First-principles data

BaSrPd2Zn2 in P-3m1, no. 164, neutral vacant Pd site (Va_Pd), 24-atom simulation cell by MS-PBEl => electronic DOS in a window of about ±0.4 eV centered on the Fermi energy 0.445 states/eV per atom
Ba2Nb5O9 in P4/mmm, Ca substituting for Ba, 1 in 4 by SOGGA => electronic DOS in a window of about ±0.4 eV centered on the Fermi energy 0.198 states/eV per atom
Pt3Cu2 in R-3m, no. 166 by LDA => electronic DOS in a window of about ±0.2 eV centered on the Fermi energy 0.835 states/eV per atom
SbSeCl in P3m1, no. 156, 2D slab, thickness of 2 layers by LDA (remark: doubtful) => electron affinity 4.56 eV
W3VS5Se3 in P3m1, no. 156, neutral vacant Se site (Va_Se) (site 1 of 3), 36-atom simulation cell by LDA (remark: doubtful: the smearing may have much effect on the result) => cell spin magnetic moment 0.007 μ_B, largest single-site spin moment (m_max) 0.001 μ_B
ordered Zr0.5Ti0.5O2 in I-4m2, no. 119 by PBEsol => calculated electronic band gap 2.23 eV; vs expt.: Zr0.5Ti0.5O2 (alloy, Pbcn): band gap 3.65 eV (diffuse reflectance at room temperature)
BaRh2Sb in R-3m, (10-10) surface, 6.5 Å film by HSE06 (remark: doubtful: it includes the strain energy of another functional's geometry) => surface energy γ 1.25 J/m2
Zn4SSeTe2 in P-4m2, no. 115 by PET-OMat-S (machine-learned potential) => volume 25.6 Å³ per atom
RuPtGa2 in P4/mmm, no. 123, neutral vacant Ru site (Va_Ru), pure-element reservoirs, 32-atom supercell by PET-OMat-S (machine-learned potential) => formation energy E_f 0.80 eV
Ag5Cu4(010) surface in Fmm2, no. 42, 17.6 Å thick film by HSE06 (remark: doubtful: it includes the strain energy of another functional's geometry) => surface energy γ 0.90 J/m2
Mg2Cd3STe4(11-20) surface in R3m, no. 160, 4.5 Å thick film by PBEsol => ionisation energy 5.67 eV
AuGaS2 in Cc by r2SCAN+D3(BJ)-ATM+SOC (remark: doubtful: it includes the strain energy of another functional's geometry) => E_form -0.55 eV per atom
Mg2Rh3Ge2 in R-3m, no. 166, neutral antisite Ge on the Rh sublattice (Ge_Rh) (14-fold site), pure-element reservoirs, 28-atom supercell by r2SCAN-L (remark: doubtful: it includes the strain energy of another functional's geometry) => formation energy E_f 1.97 eV
NbP2(110) surface in C2/m, no. 12, 6.0 Å thick film by PBEsol => surface energy γ 1.74 J/m2
KNaS in P4/nmm, no. 129, neutral vacant K site (Va_K), pure-element reservoirs, 24-atom supercell by r2SCAN => formation energy E_f 3.29 eV
Nb2Mo3S7Se3, 2D slab by HSE06 (remark: doubtful) => electron affinity 5.78 eV